First-principles data

compound  space group  case  functional  remark  maximum zone-center phonon frequency (no LO-TO splitting) [cm-1]  experimental value
ordered Ga0.5Al0.5Sb  P3m1  +1% biaxial strain parallel to (11-20)  MACE-MPA-0 (machine-learned potential)  without LO-TO splitting  274  -
NiSe  P4_2/mmc  ε_[001] = +1.5%, uniaxial  DFT (PBEsol)  without LO-TO splitting  316  -
Na3As-type Na3Sb  -  -  DFT (PBE)  without LO-TO splitting  207  -
ordered W0.75Mo0.25S2  P-6m2  -4.5% biaxial strain parallel to (0001)  PBE+D3(BJ)  without LO-TO splitting  483  -
CrSi2  P6422  -1.2% uniaxial strain along [0001]  PET-OMat-S+D3(BJ) (machine-learned potential)  without LO-TO splitting  501  unstrained CrSi2 (P6422): highest zone-centre phonon 456 cm⁻¹ (single crystal, 295 K, circularly polarised Raman)
w-BN  P63mc  +0.5% uniaxial strain along [0001]  DFT (PBEsol)  without LO-TO splitting  1113  unstrained BN (hexagonal, AA' stacking, P63/mmc): highest zone-centre phonon 1366 cm⁻¹ (Raman spectroscopy)
CsInMoO8W  P3m1  -  DFT (PBE)  without LO-TO splitting  975  -
Hf2Se6Zr  P-3m1  +0.8% biaxial strain parallel to (0001)  SevenNet-0+D3(BJ) (machine-learned potential)  without LO-TO splitting  243  -